- MgTaNbO$_6$ [No. 102], +2.25% (001) biaxial strain, out-of-plane dimension fixed: PBEsol (remark: without LO-TO splitting) highest optical phonon frequency at Γ 826 cm^-1
- SrAuSi$_3$ [No. 107]: r²SCAN (remark: without LO-TO splitting) highest optical phonon frequency at Γ 351 cm^-1
- GeSiO4 [Cmmm], +2% uniaxial strain along [001], other dimensions held: PBEsol (remark: without LO-TO splitting) highest optical phonon frequency at Γ 856 cm^-1
- SnGe2Si3N8 [Pm], -1.2% biaxial strain in the (010) plane: PBE (remark: without LO-TO splitting) highest optical phonon frequency at Γ 1000 cm^-1
- ordered Si$_{0.5}$Sn$_{0.5}$ [No. 69]: PET-OMat-S (machine-learned potential) (remark: without LO-TO splitting) highest optical phonon frequency at Γ 404 cm^-1
- ZrPt$_7$Si$_5$Ge$_3$ [No. 6]: PET-OMat-S (machine-learned potential) (remark: without LO-TO splitting) highest optical phonon frequency at Γ 376 cm^-1
- SrTi$_2$ZrO$_6$ [No. 123]: MACE-MPA-0 (machine-learned potential) (remark: without LO-TO splitting) highest optical phonon frequency at Γ 764 cm^-1
- ErP (erbium phosphide) [No. 225]: PET-OMat-S (machine-learned potential) (remark: without LO-TO splitting) highest optical phonon frequency at Γ 208 cm^-1
- Cu2AlSe2 [I4/mmm]: PET-OMat-S (machine-learned potential) (remark: without LO-TO splitting) highest optical phonon frequency at Γ 186 cm^-1
- CaC2-type calcium peroxide: r2SCAN+rVV10 (remark: without LO-TO splitting) highest optical phonon frequency at Γ 932 cm^-1
- cubic tungsten trioxide, [001] axis strained uniaxially by -1.6%: WC (remark: without LO-TO splitting) highest optical phonon frequency at Γ 670 cm^-1
- wurtzite boron nitride: LAK (remark: without LO-TO splitting) highest optical phonon frequency at Γ 1150 cm^-1 [observed: BN (hexagonal, AA' stacking, P63/mmc): highest zone-centre phonon = 1366 cm⁻¹ (Raman spectroscopy)]